* GaAl5As6 in P3m1, neutral H interstitial, 36-atom cell: DFT (PBEsol) calculated largest eigenvalue gap in the neighborhood of the Fermi level 1.148 eV, calculated energy separation between the highest filled and lowest empty states 0.000 eV
* GeSiO4 in Cmmm, N_{O} (next to 2 Ge and 1 Si), substituted fraction x = 1/16: HSE06@PBE (remark: doubtful) calculated largest eigenvalue gap in the neighborhood of the Fermi level 2.514 eV
* orthorhombic CrVO4 in Cmcm: PBE+U (remark: doubtful) calculated largest eigenvalue gap in the neighborhood of the Fermi level 1.994 eV; vs lab value: optical gap = 2.62 eV (from a Tauc plot for direct transitions, at room temperature, by optical absorption, on a pressed polycrystalline pellet)
* Ge9Si in Cm: HSEsol calculated largest eigenvalue gap in the neighborhood of the Fermi level 0.509 eV, calculated energy separation between the highest filled and lowest empty states 0.509 eV
* Pb2HfTiO6 in P4mm, neutral V_{Ti}, 40-atom supercell: HSE06 hybrid DFT calculated largest eigenvalue gap in the neighborhood of the Fermi level 2.384 eV, calculated energy separation between the highest filled and lowest empty states 1.099 eV, total magnetic moment per cell 2 μ_B, largest single-site spin moment (m_max) 0.619 μ_B
* ZrSiC2 in R3m, Al_{Si}, substituted fraction x = 1/7: r²SCAN+SOC calculated largest eigenvalue gap in the neighborhood of the Fermi level 1.382 eV, calculated energy separation between the highest filled and lowest empty states 0.000 eV
* Cd3Zn5S8 in P3m1, Cl_{S} (site 4 of 8), 4.17% Cl-doped: DFT-LDA calculated largest eigenvalue gap in the neighborhood of the Fermi level 0.571 eV, calculated energy separation between the highest filled and lowest empty states 0.000 eV
* Mo2Se3Te in P3m1, neutral Te_{Se} (site 3 of 3), 24-atom supercell: DFT-LDA calculated largest eigenvalue gap in the neighborhood of the Fermi level 0.442 eV, calculated energy separation between the highest filled and lowest empty states 0.442 eV; vs lab value: Mo2Se3Te (alloy, P63/mmc): optical gap = 1.42 eV (1 layer, photoluminescence peak)
* NbCoPb in F-43m, Mo_{Nb}, substituted fraction x = 1/8: DFT (PBEsol) calculated largest eigenvalue gap in the neighborhood of the Fermi level 0.898 eV, calculated energy separation between the highest filled and lowest empty states 0.000 eV
* B3AlP4 in P-4m2: DFT (PBEsol) calculated largest eigenvalue gap in the neighborhood of the Fermi level 0.298 eV, calculated energy separation between the highest filled and lowest empty states 0.298 eV
* CdZnSeTe in Cm: r²SCAN+D4 calculated largest eigenvalue gap in the neighborhood of the Fermi level 0.649 eV, calculated energy separation between the highest filled and lowest empty states 0.649 eV
* YSc4InN6 in C2: r2SCAN meta-GGA calculated largest eigenvalue gap in the neighborhood of the Fermi level 1.119 eV, calculated energy separation between the highest filled and lowest empty states 1.119 eV
* FeSi-type RuSi in P213: DFT (PBEsol) calculated largest eigenvalue gap in the neighborhood of the Fermi level 0.229 eV, calculated energy separation between the highest filled and lowest empty states 0.229 eV; vs lab value: band gap = 0.31 eV (activated resistivity)
* Cd5HgS6 in Pm, Al substituting for Cd (site 1 of 5), 1 in 10: r2SCAN meta-GGA calculated largest eigenvalue gap in the neighborhood of the Fermi level 1.164 eV, calculated energy separation between the highest filled and lowest empty states 0.000 eV
* CsCaCl3 in Cmmm, ε_biaxial = -1.5%, strain plane (110) in the ordered-cell basis: HSE06+D3(BJ)-ATM calculated largest eigenvalue gap in the neighborhood of the Fermi level 6.697 eV, calculated energy separation between the highest filled and lowest empty states 6.697 eV
* GeSi2N4 in Pm: DFT-LDA calculated largest eigenvalue gap in the neighborhood of the Fermi level 3.826 eV, calculated energy separation between the highest filled and lowest empty states 3.826 eV
* Zn2InAl3O8 in P1: DFT (PBEsol) calculated largest eigenvalue gap in the neighborhood of the Fermi level 2.138 eV, calculated energy separation between the highest filled and lowest empty states 2.138 eV
* Cu2InAlO4 in P-3m1, Zn_{Al}, substituted fraction x = 1/4: DFT (PBE) calculated largest eigenvalue gap in the neighborhood of the Fermi level 0.624 eV, calculated energy separation between the highest filled and lowest empty states 0.000 eV
* InGa2P3 in I-4m2, Si_{In}, substituted fraction x = 1/5: DFT-LDA calculated largest eigenvalue gap in the neighborhood of the Fermi level 1.092 eV, calculated energy separation between the highest filled and lowest empty states 0.000 eV
* Ge5Si3 in P3m1: HSEsol calculated largest eigenvalue gap in the neighborhood of the Fermi level 0.931 eV, calculated energy separation between the highest filled and lowest empty states 0.931 eV
* zinc-blende GaP in F-43m, Ge_{P}, 12.5% Ge-doped: DFT (PBE) calculated largest eigenvalue gap in the neighborhood of the Fermi level 1.026 eV, calculated energy separation between the highest filled and lowest empty states 0.000 eV; vs lab value: undoped GaP (zincblende, F-43m): band gap = 2.2 eV (300 K)
* Pb2SSe in P4/nmm, neutral Se-on-Pb antisite (next to 1 S and 5 Se), 32-atom cell: r2SCAN meta-GGA calculated largest eigenvalue gap in the neighborhood of the Fermi level 0.428 eV, calculated energy separation between the highest filled and lowest empty states 0.428 eV; vs lab value: undoped PbS0.5Se0.5 (alloy, Fm-3m): band gap = 0.33 eV (300 K)
* Ag3AsS3 in R3c, Sb substituting for As, 1 in 4: HSE06@PBE calculated largest eigenvalue gap in the neighborhood of the Fermi level 1.587 eV, calculated energy separation between the highest filled and lowest empty states 1.587 eV; vs lab value: undoped Ag3AsS3 (R3c): optical gap = 2.01 eV (with the transitions taken as indirect, at an unstated temperature, from a Tauc plot)
* In2Ga3Al3N8 in Pm, neutral V_{In} (site 1 of 2), 32-atom supercell: DFT (PBEsol) (remark: doubtful: the moment doesn't fit the electron count, so bands are partly filled on this k-mesh) calculated largest eigenvalue gap in the neighborhood of the Fermi level 0.625 eV, calculated energy separation between the highest filled and lowest empty states 0.000 eV
* Y2PF3 in Cmmm: SCAN calculated largest eigenvalue gap in the neighborhood of the Fermi level 1.174 eV, calculated energy separation between the highest filled and lowest empty states 1.174 eV
* hexagonal ZnS, Fe_{Zn}, 12.5% Fe-doped: DFT (PBEsol) calculated largest eigenvalue gap in the neighborhood of the Fermi level 0.694 eV, calculated energy separation between the highest filled and lowest empty states 0.000 eV; vs lab value: undoped ZnS (2H, P63mc): band gap = 3.91 eV (2 K, gap at Gamma)
* In3Al3SbP2As3 in P31m: HSE06@PBE calculated largest eigenvalue gap in the neighborhood of the Fermi level 1.599 eV, calculated energy separation between the highest filled and lowest empty states 1.599 eV
* Mo2SSe3 in P3m1, Re_{Mo} (next to 6 Se), substituted fraction x = 1/8: DFT-LDA calculated largest eigenvalue gap in the neighborhood of the Fermi level 0.463 eV, calculated energy separation between the highest filled and lowest empty states 0.000 eV
* TiSiO4 in Cmmm: r²SCANh calculated largest eigenvalue gap in the neighborhood of the Fermi level 2.406 eV, calculated energy separation between the highest filled and lowest empty states 2.406 eV
* Sc2MgO4 in Fd-3m, neutral Mg vacancy, 28-atom cell: HSE06 hybrid DFT calculated largest eigenvalue gap in the neighborhood of the Fermi level 3.861 eV, calculated energy separation between the highest filled and lowest empty states 1.452 eV, total magnetic moment per cell 2 μ_B, largest single-site spin moment (m_max) 0.414 μ_B
* Al5PAs4 in P1, neutral As_{i}, 30-atom supercell: HSE06 hybrid DFT (remark: doubtful) calculated largest eigenvalue gap in the neighborhood of the Fermi level 0.734 eV
* Na2PdC2 in P-3m1, Ir_{Pd}, substituted fraction x = 1/6: AM05 (remark: doubtful) calculated largest eigenvalue gap in the neighborhood of the Fermi level 0.301 eV; vs lab value: undoped Na2PdC2 (P-3m1): smallest direct gap = 2.09 eV (powder, diffuse reflectance)